Calculated properties

Task: estimate the r2SCAN+U result for Mg7Ni16GaO32 (I-42m, #121).
Answer: calculated band gap 0.00 eV

Q: What does hybrid DFT (HSE06) give for Rb2ZnAlF7 (Imma, #74)?
A: The calculated band gap is 7.60 eV.

Q: What does DFT (r2SCAN) give for Sc2IrO6 (P321, #150)?
A: The calculated band gap is 0.85 eV.

Task: estimate the an optimally tuned hybrid with spin-orbit coupling result for Sr4Ti3O10 (I4/mmm).
Answer: calculated band gap 3.83 eV
When Sr4Ti3O10 (I4/mmm) is measured, the band gap is 3.39 eV (film, 49.3 nm, in the basal plane, ellipsometry and reflectivity).

Q: What does DFT (r2SCAN) give for LaAlSi (I41md)?
A: The calculated band gap is 0.00 eV.

Task: estimate the r2SCANh result for VSbO5 (C2/c, #15).
Answer: calculated band gap 3.32 eV

Q: What does PBE0 give for orthorhombic perovskite scandium aluminate?
A: The calculated band gap is 7.38 eV.

Q: What does HSEsol give for Cu2SiTe3 (Cc, #9)?
A: The calculated band gap is 0.98 eV.

Task: estimate the r2SCAN+rVV10 result for InGeSe3 (R-3, #148).
Answer: calculated band gap 1.04 eV

Q: What does DD-r2SCANH with spin-orbit coupling give for (C6H13N2)(H2AsO4)·H2O (P-1, #2)?
A: The calculated band gap is 7.84 eV.

Task: estimate the hybrid DFT (HSE06) result for Sr3MgTa2O9 (P-3m1).
Answer: calculated band gap 4.90 eV

Q: What does hybrid DFT (HSE06) give for Ta2VS6 (Cm, #8)?
A: The calculated band gap is 1.05 eV.

Task: estimate the hybrid DFT (HSE06) result for Cs3GeTe3 (C2/c, #15).
Answer: calculated band gap 1.92 eV

Task: estimate the DFT (r2SCAN) result for ZnPtO3 (R-3).
Answer: calculated band gap 2.03 eV

Q: What does r2SCAN+rVV10 give for MnI2 (P-3m1)?
A: The calculated band gap is 2.47 eV.
Experiment gives MnI2 (P-3m1) a band gap of 4.4 eV (film, 1 layer, scanning tunnelling microscopy and spectroscopy).

Q: What does DFT (r2SCAN) give for NiIr2F9 (P321, #150)?
A: The calculated band gap is 0.00 eV.

Q: What does GW (G0W0 from r2SCAN) give for ZnBe2Te3 (Cc, #9) (start: r²SCAN)?
A: The calculated band gap is 3.19 eV.

Q: What does hybrid DFT (HSE06) give for ReSb7Te16F48 (P1, #1)?
A: The calculated band gap is 1.15 eV.

Q: What does hybrid DFT (HSE06) give for ZrSnTe4 (Cmc21, #36)?
A: The calculated band gap is 0.62 eV.

Task: estimate the hybrid DFT (HSE06) result for Ba2(CN2)F2 (P-3m1).
Answer: calculated band gap 4.69 eV

Task: estimate the DFT (r2SCAN) result for Mn3GaVSe8 (R3m, #160).
Answer: calculated band gap 0.00 eV

Task: estimate the DD-r2SCANH with spin-orbit coupling result for PbTeO3 (lead tellurite) (P21/m, #11).
Answer: calculated band gap 3.66 eV

Q: What does hybrid DFT (HSE06) give for Sr3Ge2O7 (P-1)?
A: The calculated band gap is 4.99 eV.

Q: What does DFT (r2SCAN) give for Ni47Ge16Si (I4/mmm, #139)?
A: The calculated band gap is 0.00 eV.

Q: What does r2SCAN+rVV10 give for MoSBr (F-43m, #216)?
A: The calculated band gap is 1.12 eV.

Task: estimate the hybrid DFT (HSE06) result for Y15VSe16S16 (P1, #1).
Answer: calculated band gap 2.05 eV

Task: estimate the hybrid DFT (HSE06) result for In6WO12 (R-3, #148).
Answer: calculated band gap 3.70 eV

Task: estimate the hybrid DFT (HSE06) result for Zn6VO4(PO4)3 (P1, #1).
Answer: calculated band gap 5.35 eV

Q: What does DD-r2SCANH with spin-orbit coupling give for ZnAlAsSe (R3m, #160)?
A: The calculated band gap is 2.58 eV.

Task: estimate the hybrid DFT (HSE06) result for Bi2Au4O5 (Pnna, #52).
Answer: calculated band gap 1.92 eV

Q: What does hybrid DFT (HSE06) give for LuGaO3 (P63cm)?
A: The calculated band gap is 4.58 eV.

Q: What does hybrid DFT (HSE06) give for Mg2HgZnSe4 (I-42m)?
A: The calculated band gap is 2.14 eV.